Simulation summary

* Ba-Ca-Al compound Ba2CaAl [P4/mmm], fixed Sr2CaAl cell: r²SCAN+SOC (remark: doubtful) mean Fermi speed 3.242 10⁵ m/s
* Ta2CrMnCo2 [C2/m]: SevenNet-0 (machine-learned potential) arithmetic mean of the Voigt and Reuss shear moduli 46.15 GPa, Hill Young's modulus E_H 127.7 GPa, max. Γ phonon freq. (computed cell) 285.9 cm^-1, mixing enthalpy with respect to R-3m Ta2CrMn3 and R-3m Ta2CrCo3 14.68 meV/atom, VRH Poisson's ratio 0.384, polycrystalline longitudinal sound velocity 4.439 km/s
* solid hydrogen peroxide (HO), (110)-plane biaxial strain: +2.4%: DFT (LDA) mean atomic volume 6 A^3/atom [measured: unstrained HO (P41212): volume 8.24 Å³/atom (diffraction)]
* CaCo2SiSb [I4mm]: DFT (LDA) (remark: doubtful: it includes the strain energy of another functional's geometry) formation energy from the elements -0.6 eV per atom
* RbPtO6Cl [P312], uniaxially strained by +1% along [0001]: DFT-r2SCAN lowest zone-center optical phonon frequency (negative if imaginary) 63.47 cm^-1, mean electronic dielectric constant ε_∞ 4.212, static refractive index n(0) averaged over directions 2.052, birefringence (n_e − n_o) -0.670
* Nb3Au2 [I4/mmm], +2.4% biaxial strain in the (001) plane: DFT-PBEsol DOS near E_F (about ±0.2 eV) 0.656 states/eV per atom, strain energy 17.86 meV/atom, average in-plane normal stress (+ tensile, − compressive) 6.736 GPa
* Ge2S3Se [Pm], +1% biaxial strain in the (100) plane: rVV10 strain energy 1.954 meV/atom, average in-plane normal stress (+ tensile, − compressive) 1.445 GPa
* Ta2Ru3C2N3 [P3m1]: SevenNet-l3i5 (machine-learned potential) (remark: without LO-TO splitting) top zone-centre optical mode 787 cm^-1
* Nb8AlGaGe2 (niobium aluminum gallium germanide) [P422]: AM05 formation energy from the elements -0.4 eV per atom
* V-Cu compound VCu [Pm-3m]: LDA+SOC DOS near E_F (about ±0.2 eV) 1.118 states/eV per atom
* W5MoN6 (tungsten molybdenum nitride) [P-62m]: SCAN (remark: doubtful: it includes the strain energy of another functional's geometry) formation energy from the elements -0.1 eV per atom
* Co-In compound CoIn2 [I4/mcm]: SevenNet-0 (machine-learned potential) mean atomic volume 19 A^3/atom [measured: CoIn2 (Fddd): volume 18.46 Å³/atom (diffraction)]
* Li3BiTe4 (lithium bismuth telluride) [Cmmm]: DFT-HSE06 formation energy from the elements -0.6 eV per atom
* SiC [Imm2], (100)-plane biaxial strain: +0.8%: GW (G₀W₀@r²SCAN) calculated smallest direct gap 2.531 eV [measured: unstrained SiC (3C, F-43m): smallest direct gap 6.0 eV (298 K)]
* SnBr2 (tin bromide) [C2/m]: DFT-HSE06 calculated E_gap 2.5 eV [measured: SnBr2 (Pnma): band gap 3.4 eV]
* Co-Ga-Al compound CoGa2Al6 [P-62m]: BEEF-vdW formation energy from the elements -0.1 eV per atom
* YOBr [R-3m]: r²SCAN+D3(BJ)-ATM mean atomic volume 21 A^3/atom
* Ga4B2As3Sb3 [P3m1]: PET-OMat-S (machine-learned potential) (remark: without LO-TO splitting) top zone-centre optical mode 585 cm^-1
* Ti-Ag compound Ti3Ag [Pm-3n]: r²SCAN+SOC DOS near E_F (about ±0.2 eV) 1.099 states/eV per atom
* Na2PtI4Br2 [P-1]: rVV10 B_0 18 GPa
* K2NiF4-type Ca2SiO4 [I4/mmm], +3% shear strain between [001] and [100]: DFT-HSE06 lowest zone-center optical phonon frequency (negative if imaginary) 197.2 cm^-1
* Mn-Ru-Bi compound MnRu2Bi [Fm-3m], fixed MnRu2Sb cell: r²SCAN+rVV10 DOS near E_F (about ±0.2 eV) 0.620 states/eV per atom, mean Fermi speed 3.382 10⁵ m/s, spin polarization near E_F 86.27 %, maximum atom-resolved spin moment 3.798 μ_B
* Hf-Co-Ag compound Hf4CoAg [P4/mmm]: WC (remark: doubtful: it includes the strain energy of another functional's geometry) formation energy from the elements -0.2 eV per atom
* Cu-Ir-Hg compound Cu2IrHg [P4/mmm]: DFT-HSE06 mean atomic volume 14 A^3/atom
* LaLu3S8 (lanthanum lutetium sulfide) [P1]: DFT-r2SCAN lowest zone-center optical phonon frequency (negative if imaginary) 61.49 cm^-1, mean electronic dielectric constant ε_∞ 6.396, static refractive index n(0) averaged over directions 2.529
* Zr-Ag-Al compound ZrAgAl [P-6m2], uniaxially strained by +0.75% along [0001]: BLYP (remark: without LO-TO splitting) top zone-centre optical mode 279 cm^-1
* Hf-Ti-Zn-In compound HfTiZnIn [P4mm], (001)-plane biaxial strain: +2.4%: rev-vdW-DF2 mean atomic volume 19 A^3/atom
* tetragonal scheelite BiVO4 [I41/a], +1.5% biaxial strain in the (110) plane: DFT-r2SCAN lowest zone-center optical phonon frequency (negative if imaginary) 31.97 cm^-1, mean electronic dielectric constant ε_∞ 6.295, static refractive index n(0) averaged over directions 2.509 [measured: unstrained BiVO4 (phase not stated): refractive index 2.45 (at 670 nm, mean index)]
* ZrNb2W3 [P4/mmm], on the lattice of MoNb2W3: DFT-r2SCAN (remark: without LO-TO splitting) top zone-centre optical mode 264 cm^-1
* KInS2 (potassium indium sulfide) [R3m]: DFT-r2SCAN calculated smallest direct gap 2.630 eV
* SiN2 [Pa-3], +1% uniaxial strain along [111]: DFT-HSE06 calculated smallest direct gap 7.261 eV
* cubic ZnO2: DFT-PBEsol formation energy from the elements -0.8 eV per atom [measured: formation enthalpy -300 kJ/mol]